Al2B4N3P3 (space group C222) was studied in HSE06, where its calculated smallest direct gap equals 1.423 eV. Within DD-r²SCANH, beta-divanadium pentoxide (ε_biax = +1.2% in the (001) plane) is found to have a calculated smallest direct gap of 3.488 eV. In the lab, unstrained V2O5 (Pmmn) shows a smallest direct gap of 2.3 eV (powder, diffuse reflectance). KMgN3O6 (space group R3) was studied in PBE0, where its calculated smallest direct gap equals 5.379 eV. Within DD-r²SCANH, strontium nitride fluoride (Sr2NF) (space group R-3m, no. 166) is found to have a calculated smallest direct gap of 3.489 eV.